Volume: calculated and measured

Rb2NaYF6 (Fm-3m)
- calculated, PBE: 18.28 Å³/atom
- lab: 17.59 Å³/atom (diffraction)

cavoite (CaV3O7)
- calculated, r²SCAN: 13.01 Å³/atom
- calculated, r2SCAN+U: 13.04 Å³/atom
- lab: 13.00 Å³/atom (225 K, diffraction)
- lab: 12.98 Å³/atom (112 K, diffraction)
- lab: 13.07 Å³/atom (diffraction)

pyrite FeS2
- calculated, LDA: 12.31 Å³/atom
- calculated, r²SCAN: 13.14 Å³/atom
- calculated, PBEsol: 12.61 Å³/atom
- lab: 13.24 Å³/atom (diffraction)
- lab: 13.25 Å³/atom (295 K, diffraction)
- lab: 13.24 Å³/atom (diffraction)

TlNi2S2 (I4/mmm)
- calculated, PBEsol: 17.33 Å³/atom
- calculated, r²SCAN: 18.34 Å³/atom
- calculated, LDA: 16.76 Å³/atom
- lab: 18.36 Å³/atom (diffraction)

Mn3B4 (Immm)
- calculated, r²SCAN: 8.13 Å³/atom
- calculated, LDA: 7.47 Å³/atom
- calculated, PBEsol: 7.72 Å³/atom
- lab: 8.24 Å³/atom (diffraction)

Ba(C6H4O2N)(NO3) (P-1)
- calculated, r2SCAN+rVV10: 11.32 Å³/atom
- lab: 11.75 Å³/atom (295 K, diffraction)

beta-quartz SiO2
- calculated, LDA: 13.4 Å³/atom
- calculated, r²SCAN: 13.67 Å³/atom
- calculated, PBEsol: 13.86 Å³/atom
- lab: 13.23 Å³/atom (diffraction)

SbOF (Pnma)
- calculated, r2SCAN+rVV10: 14.39 Å³/atom
- calculated, PBE: 18.87 Å³/atom
- calculated, r²SCAN: 19.15 Å³/atom
- lab: 16.62 Å³/atom (diffraction)

C10H3Br2Cl2IN2 (P1)
- calculated, HSE06+D3: 17.58 Å³/atom
- calculated, r2SCAN+D3(BJ): 16.64 Å³/atom
- calculated, SevenNet-0+D3(BJ) (machine-learned potential): 16.7 Å³/atom
- lab: 16.71 Å³/atom (110 K, diffraction)

C2H13B11KNO (C2/m)
- calculated, r2SCAN+rVV10: 9.49 Å³/atom
- lab: 9.93 Å³/atom (173 K, diffraction)

C6H15NO2 (P-1)
- calculated, r2SCAN+rVV10: 8.01 Å³/atom
- lab: 8.81 Å³/atom (diffraction)

lithium niobite (LiNbO2)
- calculated, LDA: 9.139 Å³/atom
- calculated, PBE: 9.705 Å³/atom
- calculated, PBEsol: 9.402 Å³/atom
- lab: 9.66 Å³/atom (diffraction)

Ag3Sn2Ge3P6 (I-43m)
- calculated, r2SCANh: 20.87 Å³/atom
- calculated, r2SCAN+rVV10: 20.61 Å³/atom
- calculated, r²SCAN: 20.92 Å³/atom
- lab: 20.26 Å³/atom (diffraction)

Rb4Au6S5 (P-62c)
- calculated, r2SCAN+rVV10: 27.82 Å³/atom
- lab: 28.63 Å³/atom (diffraction)

C20H18O8 (P-1)
- calculated, r2SCAN+rVV10: 8.74 Å³/atom
- lab: 9.55 Å³/atom (200 K, diffraction)

PdCu4 (P42/m)
- calculated, PBEsol: 12.07 Å³/atom
- calculated, PBE: 12.71 Å³/atom
- calculated, r²SCAN: 12.22 Å³/atom
- lab: 12.44 Å³/atom (diffraction)